| crystal | symmetry | case | functional | remark | result | lab value |
|---|---|---|---|---|---|---|
| TaVNi6 | Pmm2, No. 25 | - | r2SCAN meta-GGA | - | density of states within about 0.4 eV of the Fermi level 0.721 states/eV per atom | - |
| ordered Cd0.6Zn0.4S(100) surface | Imm2, No. 44 | t_film = 5.9 Å | HSE12s | - | computed smallest direct gap 3.018 eV | - |
| La2GeI2 | R-3m | - | PBEsol+D3(BJ) | - | formation energy -1.56 eV/atom | - |
| ScHfN2 | R-3m, No. 166 | - | r2SCAN meta-GGA | - | density of states within about 0.2 eV of the Fermi level 0.221 states/eV per atom; mean Fermi velocity 8.832 10⁵ m/s | - |
| CuPS | Pnma | (010) surface, 7.1 Å film | DFT-LDA | - | ionization potential 5.39 eV | - |
| YB4 | P4/mbm | - | DFT-LDA | doubtful: it includes the strain energy of another functional's geometry | formation energy -0.63 eV/atom | formation enthalpy = -261.7 kJ/mol, or -0.5425 eV/atom (UB4 type, 298 K, reaction calorimetry with Pt) |
| C54 TiSi2 | - | Mo on the Si site, sublattice concentration 1/24 | r2SCAN meta-GGA | - | substitution energy 1.64 eV | - |
| α-NaSbS2 | - | - | HSE06 hybrid DFT | - | lattice constant a 8.274 Å; lattice constant b 8.388 Å; lattice constant c 6.841 Å; density 3.534 g/cm³; mean distance to the nearest neighbour 2.564 Å; β of the conventional cell 124.2 ° | a = 8.232, b = 8.252, c = 6.836 Å (on the paper's own axes); NaSbS2 (β, NaCl type, high-temperature modification, Fm-3m): density = 3.54 g/cm³ (directly measured, not X-ray density) |
| NpIrSn | P-62m, No. 189 | Sb on the Sn site, sublattice concentration 1/9 | GGA-PBEsol | - | density of states within about 0.4 eV of the Fermi level 2.114 states/eV per atom; spin polarisation near the Fermi level 84.26 %; net spin moment of the cell 30.72 μB; largest spin moment on one atom 3.304 μB | - |
| Ga3Al3N5P | Pm, No. 6 | neutral vacancy on the Ga sublattice (site 2 of 3), 24 atoms per supercell, pure elements as reference | HSE06 hybrid DFT | doubtful: it includes the strain energy of another functional's geometry | formation energy 2.55 eV | - |
| HfTiNbPd(110) surface | P4mm, No. 99 | t_film = 11.5 Å | PET-MAD-S 1.6 (machine-learned potential) | - | surface energy 1.97 J/m2 | - |
| Y6P3TeSe2 | P-1, No. 2 | Cl on the P site (site 2 of 2), sublattice concentration 1/9 | r2SCAN meta-GGA | - | density of states within about 0.4 eV of the Fermi level 0.342 states/eV per atom | - |
| MgTiN2(10-10) surface | R-3m, No. 166 | t_film = 3.5 Å | GGA-PBEsol | - | ionization potential 3.94 eV | - |
| Sr8Ca(101) surface | I4/mmm, No. 139 | t_film = 10.6 Å | r2SCAN meta-GGA | - | computed band gap 0.00 eV | - |
| Ti2V10CrMo3 | Pmmm, No. 47 | - | GGA-PBEsol | - | volume 13.6 Å³/atom | - |
| TaIr2 | - | slab cut parallel to the (010) plane, thickness of about 12 Å, with substitution of the outermost Ir by Au | r2SCAN meta-GGA | - | density of states within about 0.2 eV of the Fermi level 0.526 states/eV per atom | - |